Computed values

V6Mo in R-3, +3% biaxial strain in the (0001) plane
functional: HSE06
V/N: 13.4 A^3/atom

Ta2Ti3Ir in R-3m
functional: r²SCAN
V/N: 16.6 A^3/atom

tetragonal Pt2CdGa in P4/mmm, #123
functional: PET-OMAD-S (machine-learned potential)
V/N: 15.6 A^3/atom

hexagonal ZnMoN2 in P63mc, #186, +2% biaxial strain in the (10-10) plane
functional: r²SCAN
V/N: 10.8 A^3/atom

KNbO3 in P4mm, -2% uniaxial strain along [001]
functional: PBEsol
V/N: 12.7 A^3/atom
measured: unstrained KNbO3 (P4mm): volume 12.98 Å³/atom (diffraction)

Cd4Al3GaAs4O4 in P1
functional: LDA
V/N: 18.3 A^3/atom

cubic K2SiCl6 in Fm-3m, #225
functional: PBEsol
V/N: 24.6 A^3/atom

orthorhombic TaNbGe2Si2 in Amm2, #38
functional: r²SCAN
V/N: 15.4 A^3/atom

LaNbO4 in I41/a
functional: r²SCAN
V/N: 14.1 A^3/atom
measured: LaNbO4 (C2/c): volume 13.95 Å³/atom (diffraction)

tetragonal TaNbAl6 in P4/mmm, #123
functional: BEEF-vdW
V/N: 16.9 A^3/atom

rhombohedral SrCa3Zn6Ga2 in R3m, #160
functional: r²SCAN
V/N: 20.3 A^3/atom

orthorhombic NbMo2Si6 in C222, #21
functional: r2SCAN+rVV10
V/N: 13.6 A^3/atom

triclinic In2AlGaTe4 in P1, #1
functional: LDA
V/N: 29.1 A^3/atom

NaCl-type SnAs, at 2 GPa
functional: PET-OMAD-S (machine-learned potential)
V/N: 22.7 A^3/atom

Hf2ZrRh in P4/mmm
functional: r2SCAN+SOC
V/N: 19.7 A^3/atom

eta-Mn3N2, -1.5% biaxial strain in the (001) plane
functional: PET-OMat-S (machine-learned potential)
V/N: 9.5 A^3/atom

tetragonal BaMg4GeSi2 in P4/mmm, #123
functional: optB88-vdW
V/N: 23.6 A^3/atom

hexagonal In2Bi in P63/mmc, #194
functional: r²SCAN
V/N: 28.9 A^3/atom

tetragonal Zr2CuAs4 in P-4m2, #115
functional: PET-OMat-S (machine-learned potential)
V/N: 18.8 A^3/atom

CuAuZnPbSe4 in I-4
functional: PBEsol
V/N: 24.8 A^3/atom

ZrIrP in P-62m
functional: PBEsol
V/N: 15.2 A^3/atom

ThCr2Si2-type BaRu2As2
functional: r2SCAN+rVV10
V/N: 21.2 A^3/atom

tetragonal BeZnSe2 in P-4m2, #115
functional: PBEsol
V/N: 19.5 A^3/atom

trigonal GeGaAsS in P3m1, #156
functional: rev-vdW-DF2
V/N: 23.2 A^3/atom